DFT results

formula  space group  system  measured  theory  remark  result
Zr4ZnInC2  P-6m2  -  -  PET-OMat-S (machine-learned potential)  -  lowest optical-branch frequency at the BZ center (negative for an imaginary mode) 48.17 1/cm
Fe4PtNi3  R3m  (11-20) surface, 6.4 Å film  -  DFT (PBEsol)  -  surface formation energy 2.41 J/m2
Zr2TiSiO8  Cmm2  neutral Ti vacancy, 48-atom cell  -  WC  -  net spin magnetisation per cell 4 μ_B; largest local spin magnetic moment μ_spin 0.664 μ_B
orthorhombic Ag2GeS2Se  Cmc21  -  -  PET-OMat-S (machine-learned potential)  -  Hill shear modulus 15.04 GPa; VRH Young's modulus 40.92 GPa; ν (Hill average) 0.360; longitudinal acoustic velocity (polycrystalline average) 3.733 km s⁻¹; vt (polycrystal) 1.744 km s⁻¹; elastic-constant Debye temperature TD 202.3 K
hexagonal ZnCaGe  P63/mmc  -  -  DFT (PBEsol)  -  density of electronic states g(E) within roughly 0.4 eV on either side of the Fermi level 0.227 states/eV per atom
cubic Cu4PtTa  F-43m  nickel substituting for copper, 25% Ni  -  r2SCAN meta-GGA  doubtful: the average over energy may be far from the value at the Fermi level itself, and can even change the other way  density of electronic states g(E) within roughly 0.4 eV on either side of the Fermi level 0.463 states/eV per atom
tetragonal Al4Ag4Cu  I4/mmm  -  -  PET-OMat-S (machine-learned potential)  -  compression modulus 90 GPa
rhombohedral RuY7I12  R-3  zirconium substituting for yttrium (6-fold site), 1 in 14  -  r2SCAN meta-GGA  -  energy of substitution 1.98 eV
tetragonal Sn2ZnBeAs4  I-4  -  -  HSE06 hybrid DFT  -  calculated band gap 1.15 eV
monoclinic Al2Ga2InP3Sb2  C2  -  -  HSE06 hybrid DFT  -  calculated band gap 1.23 eV
tetragonal BiPt6Mg  P4/mmm  neutral platinum monovacancy (next to 4 Mg and 8 Pt), 32-atom cell, from the pure elements  -  r2SCAN+SOC  doubtful: it includes the strain energy of another functional's geometry  defect formation energy 1.77 eV
orthorhombic Ga5NAs4 (1 0 0)  Imm2  3.8 Å film  -  DFT-LDA  -  calculated direct gap Eg,dir 1.997 eV
tetragonal Ga4Co5Mg (1 0 1)  P4/mmm  11.2 Å film  -  r2SCAN+rVV10  doubtful  electron work function 4.14 eV
monoclinic Mn2Y3Ge7  P2/m  neutral germanium monovacancy (site 3 of 4), 24-atom cell, from the pure elements  -  PET-OMat-S (machine-learned potential)  -  defect formation energy 1.53 eV
rhombohedral AgNCO  R-3  -  -  r2SCAN+D3(BJ)-ATM  -  formation energy 0.34 eV atom⁻¹
orthorhombic IrNiZr  Imma  -  -  mBEEF  -  density of electronic states g(E) within roughly 0.4 eV on either side of the Fermi level 0.907 states/eV per atom
orthorhombic CrCuO2  Cmcm  neutral chromium monovacancy, 32-atom cell  -  DFT (PBEsol)  -  net spin magnetisation per cell 2 μ_B; largest local spin magnetic moment μ_spin 2.389 μ_B
tetragonal FeSi2 (1 1 0)  P4/mmm  11.4 Å film  -  optB86b-vdW  doubtful: it includes the strain energy of another functional's geometry  surface formation energy 1.94 J/m2
orthorhombic PdCs2SeTe  Imm2  neutral copper at an interstitial site, 35-atom cell, from the pure elements  -  r2SCAN meta-GGA  -  defect formation energy 2.04 eV
gamma-Ti3O5  -  copper substituting for titanium (site 2 of 2), 1 in 12  -  DFT (PBEsol)  -  energy of substitution 3.64 eV
rhombohedral AlGa3N4 (11-20)  R3m  7.9 Å film  AlGa3N4 (alloy, P63mc): band gap 3.95 eV (film, 106 nm, 300 K, spectroscopic ellipsometry)  HSEsol+SOC  -  calculated direct gap Eg,dir 2.908 eV
Rh2CuAl8  C2/m  -  -  r2SCAN+SOC  -  density of electronic states g(E) within roughly 0.4 eV on either side of the Fermi level 0.275 states/eV per atom
monoclinic Rh2K2SeS3  Cm  -  -  r2SCAN meta-GGA  -  average volume per atom 20.9 Å³/atom
tetragonal YMg5  P4/mmm  -  -  HISS  doubtful  density of electronic states g(E) within roughly 0.2 eV on either side of the Fermi level 0.340 states/eV per atom
trigonal MoP  P3m1  gold substituting for molybdenum, 1 in 18  -  HSE06 hybrid DFT  doubtful  energy of substitution 3.86 eV
cubic Au2MnMg (1 1 0)  Fm-3m  4.5 Å film  -  HSE06 hybrid DFT  -  density of electronic states g(E) within roughly 0.2 eV on either side of the Fermi level 0.392 states/eV per atom; spin polarization near the Fermi level -10.78 %
monoclinic V2ZrHf2Se10  C2/m  -  -  r2SCAN+rVV10  -  net magnetization 0.16 μB/atom
tetragonal Pt3CaSi  I4mm  neutral oxygen at an interstitial site, 25-atom cell, from the pure elements  -  DFT (PBEsol)  -  defect formation energy -1.07 eV
triclinic MoNb2Se6  P-1  neutral niobium-on-molybdenum antisite, 36-atom cell  -  HSE06+D3(BJ)  -  density of electronic states g(E) within roughly 0.4 eV on either side of the Fermi level 0.242 states/eV per atom
monoclinic Be2Ge2P3As  C2  gallium substituting for beryllium, 1 in 8  -  DFT (PBEsol)  -  calculated widest band gap in the vicinity of the Fermi level 0.659 eV; calculated ε(lowest unoccupied) − ε(highest occupied) 0.000 eV
orthorhombic AlAg2Sc2  Cmmm  -  -  DFT (PBEsol)  -  average volume per atom 18.7 Å³/atom
tetragonal Cu2AuGeTe4  I-42m  neutral germanium interstitial, 32-atom cell, from the pure elements  -  DFT-LDA  doubtful: it includes the strain energy of another functional's geometry  defect formation energy 0.21 eV